DFT results

When nickel monosilicide (No. 59) (shear strain of +1.5% between the [010] and [100] directions) is calculated with PET-MAD-S 1.6 (machine-learned potential) (remark: without LO-TO splitting), the highest Γ-point phonon frequency is 426 1/cm. Experiment gives NiSi (Pnma) a highest zone-centre phonon of 398 cm⁻¹ (film, Raman scattering at room temperature). When ordered Sc0.25Al0.75N (No. 38) is calculated with SOGGA, the calculated energy gap is 2.72 eV. We ran r2SCAN on Au2SrBa3O4Cl2 (No. 8) and found that its lowest optical phonon frequency at Γ (imaginary shown as negative) is 41.16 1/cm, its average high-frequency dielectric constant is 3.502 and its static refractive index n(0) averaged over directions is 1.871. We ran r2SCAN on Sn5S2Se2Te (No. 160) (+2.4% (10-10) biaxial strain) and found that its mean in-plane normal stress in the tension-positive convention is 1.058 GPa. We ran PBEsol on Ti2Si2TeSe (No. 99) (at the lattice parameters of Zr2Si2TeSe) and found that its ⟨d_NN⟩ is 2.680 angstrom and its ⟨d_NN⟩ (Ti site, 8-fold coordination) is 2.741 angstrom. We ran LDA on Mn2OSe (No. 122) (at the lattice parameters of Zn2OSe) and found that its D(E) averaged from about 0.2 eV below to about 0.2 eV above E_F is 0.737 states/eV per atom, its spin polarization ratio near the Fermi energy is 6.13 % and its max. atomic spin moment m_s is 4.473 Bohr magnetons. We ran r2SCAN on RbLiZnS2 (C2/c) and found that its lowest optical phonon frequency at Γ (imaginary shown as negative) is 40.47 1/cm, its average high-frequency dielectric constant is 4.011 and its static refractive index n(0) averaged over directions is 2.003. When CZTS (No. 121) (under uniaxial strain of +2.25% in the [100] direction, other dimensions fixed) is calculated with r2SCAN, the E_strain is 3.199 meV per atom and the uniaxial tensile stress (negative in compression) is 2.254 GPa. When Zn4CdBeS2TeSe3 (No. 1) is calculated with PBEsol, the static k value is 10.3. When BeZn2Te3 (beryllium zinc telluride) (No. 9) is calculated with LDA, the calculated energy gap is 1.87 eV. When ordered In0.5Ga0.5S (No. 140) is calculated with mBEEF, the D(E) averaged from about 0.2 eV below to about 0.2 eV above E_F is 0.090 states/eV per atom. When Sr2SiSe5 (No. 8) (at the lattice parameters of Ba2SiSe5) is calculated with MS-B86bl, the calculated lowest direct band-gap energy E_dir is 1.849 eV. We ran PBEsol+SOC on CrW3Si2C6 (No. 156) and found that its magnetization M is 0.17 μB/atom. When AlInGa2O6 (aluminum indium gallium oxide) (No. 8) is calculated with HSE06+D3(BJ), the Voigt–Reuss–Hill shear modulus is 55.46 GPa, the Young's modulus (Voigt–Reuss–Hill average) is 136.1 GPa, the ω_max(Γ) of the simulation cell is 776.3 1/cm, the excess enthalpy over a mechanical mixture of Cmc21 InGaO3 and Cmc21 AlGaO3 is 31.19 meV per atom and the isotropic Poisson ratio (VRH) is 0.227. When In2SnTe (indium tin telluride) (No. 122) is calculated with r2SCAN, the second-order elastic constant C44 is 22.20 GPa, the isotropic Poisson ratio (VRH) is 0.298, the polycrystalline longitudinal elastic wave velocity v_l is 3.302 km s⁻¹, the polycrystalline transverse sound velocity is 1.770 km s⁻¹ and the Debye temperature from elastic constants is 177.3 K. We ran PBEsol on LuAuOSe (Cmme) (remark: doubtful) and found that its hole eff. mass (directional harmonic avg.) is 0.231 m₀. When Sc2H2IBr3 (No. 156) is calculated with r2SCAN+D3(BJ), the V/N is 20.4 A^3/atom. We ran PET-OMat-S (machine-learned potential) on LaPt3Al2 (P6/mmm) and found that its V/N is 18.5 A^3/atom. We ran PBEsol on K4SeTe (R-3m) and found that its static k value is 6.2. We ran r2SCAN on Li6S2Se (No. 139) (biaxially strained by +1.5% in the (001) plane, cell otherwise fixed) and found that its lowest optical phonon frequency at Γ (imaginary shown as negative) is 119.1 1/cm, its average high-frequency dielectric constant is 3.738, its static refractive index n(0) averaged over directions is 1.933 and its birefringence n_∥ − n_⊥ relative to the optic axis is -0.004. When Cd2HgMgTe4 (cadmium mercury magnesium telluride) (No. 25) is calculated with HISS, the incompressibility is 42 GPa. We ran SCAN on HfCu3S4 (P-43m) (remark: doubtful: it includes the strain energy of another functional's geometry) and found that its formation energy per atom is -0.72 eV atom⁻¹. We ran r2SCAN+D3(BJ) on Au4Si (gold silicide) (No. 121) and found that its V/N is 17.7 A^3/atom. When WNbTa2Ge2Si6 (No. 107) is calculated with SevenNet-0 (machine-learned potential), the formation energy per atom is -0.31 eV atom⁻¹. We ran r2SCAN on SnAgGe (tin silver germanide) (No. 216) (at the lattice parameters of SnPtGe) and found that its D(E) averaged from about 0.2 eV below to about 0.2 eV above E_F is 0.483 states/eV per atom. When Mg3NiO4 (magnesium nickel oxide) (No. 221) (under uniaxial strain of +3% in the [110] direction, other dimensions fixed) is calculated with HSE06, the magnetization M is 0.00 μB/atom. We ran PBEsol on Zn2GeSeS3 (No. 8) and found that its average electron effective mass is 0.25 m₀. We ran rev-vdW-DF2 on ZrPt5 intermetallic (No. 65) (remark: doubtful: it includes the strain energy of another functional's geometry) and found that its formation energy per atom is -0.72 eV atom⁻¹. We ran LDA on CsInS2 (cesium indium sulfide) (No. 119) and found that its average electron effective mass is 0.23 m₀. When SrBa3Ge2S8 (No. 6) (at the lattice parameters of Ba3SrGe2Se8) is calculated with PBEsol (remark: without LO-TO splitting), the highest Γ-point phonon frequency is 384 1/cm. When Sc2HfC2 (Immm) is calculated with r2SCAN+SOC, the V/N is 15.3 A^3/atom. When CaLaCu4 intermetallic (No. 44) (at the lattice parameters of CaLaAu4) is calculated with PBEsol, the D(E) averaged from about 0.2 eV below to about 0.2 eV above E_F is 0.593 states/eV per atom.